First-principles data

ZnGeSn$_{2}$N$_{4}$ (I$\bar{4}$) by PBEsol => length of lattice vector a 4.957 Å, unit-cell parameter c 9.123 Å, density 6.391 g/cm^3, avg. NN distance r$_{NN}$ 1.994 Å, shortest Sn–neighbor distance in the first coordination shell 2.109 Å, longest Sn–neighbour distance in the first coordination sphere 2.323 Å
MoSiC$_{2}$ (P$\bar{4}$m2), under biaxial strain of +3% in the (001) plane by PBEsol => length of lattice vector a 3.210 Å, unit-cell parameter c 4.634 Å, density 5.150 g/cm^3, avg. NN distance r$_{NN}$ 1.955 Å, shortest Mo–neighbor distance in the first coordination shell 2.031 Å, longest Mo–neighbour distance in the first coordination sphere 2.031 Å
Zn$_{4}$SeTe$_{3}$ (P$\bar{4}$m2) by PBEsol => length of lattice vector a 4.226 Å, unit-cell parameter c 11.87 Å, density 5.665 g/cm^3, avg. NN distance r$_{NN}$ 2.568 Å
TiPbS2Se2 (P3m1), +1.5% biaxial strain in the (0001) plane by rev-vdW-DF2 => length of lattice vector a 3.737 Å, unit-cell parameter c 11.67 Å, density 5.612 g/cm^3, avg. NN distance r$_{NN}$ 2.626 Å, shortest Ti–neighbor distance in the first coordination shell 2.473 Å, longest Ti–neighbour distance in the first coordination sphere 2.636 Å
ZrTe$_{2}$ (zirconium ditelluride) (P$\bar{3}$m1) by PBE+D3(BJ) => length of lattice vector a 3.875 Å, unit-cell parameter c 6.535 Å, density 6.768 g/cm^3, avg. NN distance r$_{NN}$ 2.887 Å, shortest Te–neighbor distance in the first coordination shell 2.887 Å, longest Te–neighbour distance in the first coordination sphere 2.887 Å; vs experiment: a = 3.95, c = 6.63 Å (octahedral, metal-rich sample), density 6.38 g/cm³
GaAlN2 (Pmc21) by PBEsol => length of lattice vector a 3.149 Å, lattice constant b 5.442 Å, unit-cell parameter c 5.097 Å, density 4.743 g/cm^3, avg. NN distance r$_{NN}$ 1.905 Å, shortest Ga–neighbor distance in the first coordination shell 1.944 Å
aragonite-type lead carbonate by PBE => length of lattice vector a 6.283 Å, lattice constant b 5.237 Å, unit-cell parameter c 8.568 Å, density 6.296 g/cm^3, avg. NN distance r$_{NN}$ 1.563 Å, shortest Pb–neighbor distance in the first coordination shell 2.607 Å; vs experiment: a = 6.141, b = 5.179, c = 8.492 Å (diffraction, on the paper's own axes), density 6.5 g/cm³ (cerussite, approximate value)
Sn$_{2}$MoNbS$_{8}$ (Pmm2) by PBE+D3(BJ) => length of lattice vector a 3.414 Å, lattice constant b 11.62 Å, unit-cell parameter c 6.171 Å, density 4.629 g/cm^3, avg. NN distance r$_{NN}$ 2.472 Å, shortest Nb–neighbor distance in the first coordination shell 2.471 Å
Pt$_{2}$LaSi (R$\bar{3}$m) by PBEsol => length of lattice vector a 4.193 Å, unit-cell parameter c 15.67 Å, density 11.63 g/cm^3, avg. NN distance r$_{NN}$ 2.659 Å, shortest La–neighbor distance in the first coordination shell 3.113 Å, longest La–neighbour distance in the first coordination sphere 3.561 Å
SnSi3O8 (C2/m) by PBE => length of lattice vector a 8.670 Å, lattice constant b 5.706 Å, unit-cell parameter c 4.401 Å, density 5.051 g/cm^3, avg. NN distance r$_{NN}$ 1.817 Å, β (conventional cell) 91.73 deg
Zn$_{2}$STe (P3m1) by PBE => length of lattice vector a 4.111 Å, unit-cell parameter c 13.43 Å, density 4.906 g/cm^3, avg. NN distance r$_{NN}$ 2.457 Å, shortest Zn–neighbor distance in the first coordination shell 2.346 Å, longest Zn–neighbour distance in the first coordination sphere 2.660 Å
ReMoS$_{3}$Se (P3m1), under biaxial strain of +3% in the (0001) plane by PBE+D3(BJ) => length of lattice vector a 3.229 Å, unit-cell parameter c 12.06 Å, density 6.976 g/cm^3, avg. NN distance r$_{NN}$ 2.427 Å, shortest S–neighbor distance in the first coordination shell 2.371 Å, longest S–neighbour distance in the first coordination sphere 2.421 Å
VCuSSe (Pmm2), under biaxial strain of -1% in the (001) plane by PBEsol => length of lattice vector a 3.818 Å, lattice constant b 3.824 Å, unit-cell parameter c 5.328 Å, density 4.815 g/cm^3, avg. NN distance r$_{NN}$ 2.287 Å, shortest Se–neighbor distance in the first coordination shell 2.407 Å
WTaN$_{2}$ (Cm), under biaxial strain of -1.6% in the (001) plane by r2SCAN => length of lattice vector a 16.62 Å, lattice constant b 3.060 Å, unit-cell parameter c 5.670 Å, density 13.57 g/cm^3, avg. NN distance r$_{NN}$ 2.006 Å, shortest Ta–neighbor distance in the first coordination shell 1.986 Å
TaRuPb$_{2}$O$_{6}$ (P4/mmm) by PBEsol => length of lattice vector a 4.002 Å, unit-cell parameter c 7.957 Å, density 10.32 g/cm^3, avg. NN distance r$_{NN}$ 2.121 Å, shortest O–neighbor distance in the first coordination shell 1.963 Å, longest O–neighbour distance in the first coordination sphere 2.016 Å
Ti$_{3}$NbO$_{8}$ (Immm), under biaxial strain of -1% in the (001) plane by PBEsol => length of lattice vector a 5.870 Å, lattice constant b 6.493 Å, unit-cell parameter c 6.635 Å, density 4.787 g/cm^3, avg. NN distance r$_{NN}$ 1.953 Å, shortest Ti–neighbor distance in the first coordination shell 1.929 Å